DFT results

Within PBEsol, Ru2SrSi2 in I4/mmm, no. 139 is found to have a basal-plane resistivity scaling figure of merit (ρ_0λ) of 21.57 10⁻¹⁶ Ω m², a c-axis resistivity scaling figure of merit (ρ_0λ) of 27.08 10⁻¹⁶ Ω m², a ν_H of 0.204, a polycrystalline longitudinal sound velocity of 5.333 km/s, a polycrystalline transverse sound velocity of 3.253 km/s and a θ_D from the mean sound velocity of 410.2 K. TaLi7O6 in R3, no. 146 (uniaxial strain ∥ [0001]: +1.2%) was studied in r2SCAN, where its lowest optical phonon frequency at Γ (imaginary shown as negative) equals 189.6 1/cm, its average ε_∞ equals 3.236, its orientationally averaged refractive index in the long-wavelength limit equals 1.799 and its extraordinary minus ordinary refractive index equals 0.048. As measured, unstrained Lu (P63/mmc) has a volume of 29.50 Å³/atom (diffraction). Within SG4, Lu in P6_3/mmc, no. 194 (ε_biax = +3% in the (11-20) plane) is found to have a cell volume per atom of 29.4 Å³ per atom. Within RPA@r2SCAN, Ru2HfP2 in I4/mmm, no. 139 is found to have a formation energy from the elements of -0.74 eV per atom. Within HSE03, CoW2Ta3 in P4/mmm, no. 123 (remark: without LO-TO splitting) is found to have a highest phonon wavenumber at q = 0 (without LO–TO splitting) of 232 1/cm. Within r2SCAN+rVV10, antiperovskite Mn4N (+1.5% strain along the [001] axis, no transverse cell relaxation) is found to have a computed energy band gap of 0.00 eV. ordered In0.25Al0.75P0.25Sb0.75 in R3m, no. 160 (uniaxial strain ∥ [11-20]: -2%) was studied in PBEsol, where its lowest optical phonon frequency at Γ (imaginary shown as negative) equals 37.87 1/cm. Within HSE06, InSbNAs in R3m is found to have a computed energy band gap of 0.00 eV. Within LDA, YRbS2 in R-3m, no. 166 is found to have a computed minimum vertical band gap of 2.661 eV. In2Ga2Al3As7 in R3m was studied in PET-OMat-S (machine-learned potential), where its formation energy from the elements equals -0.34 eV per atom. Within WC, B2NP in I-42d, no. 122 (P = 6 GPa) is found to have a computed energy band gap of 2.28 eV. Within PBEsol, Cu2Ca3 in P-3m1, no. 164 is found to have a bulk modulus B_0 of 32 GPa. Within PET-MAD-S 1.6 (machine-learned potential), CaBr2Cl2 in P-1, no. 2 is found to have a polycrystalline transverse sound velocity of 1.479 km/s and a θ_D from the mean sound velocity of 159.3 K. ordered HfTa0.5Nb0.5N2 in P3m1, no. 156 was studied in MACE-MPA-0 (machine-learned potential), where its elastic tensor component C44 equals 156.9 GPa, its ν_H equals 0.273, its polycrystalline longitudinal sound velocity equals 6.474 km/s, its polycrystalline transverse sound velocity equals 3.615 km/s and its θ_D from the mean sound velocity equals 536.1 K. Within r2SCAN, Y6BiO12 in R-3 (-2.4% uniaxial strain along [0001]) is found to have a lattice parameter along the a axis of 9.975 angstrom, a c-axis lattice parameter of 9.117 angstrom, a volumetric mass density of 5.925 g/cm³, a mean distance to the closest neighbouring atom of 2.177 angstrom, a shortest Bi nearest-neighbour distance of 2.100 angstrom and a distance from bismuth to the furthest atom in its first coordination sphere of 2.100 angstrom. HgLi2Br4 in I-42m, no. 121 (P = 1.5 GPa) was studied in r2SCAN, where its lattice parameter along the a axis equals 5.743 angstrom, its c-axis lattice parameter equals 11.36 angstrom, its volumetric mass density equals 4.735 g/cm³, its mean distance to the closest neighbouring atom equals 2.501 angstrom, its shortest Li nearest-neighbour distance equals 2.478 angstrom and its distance from lithium to the furthest atom in its first coordination sphere equals 2.478 angstrom.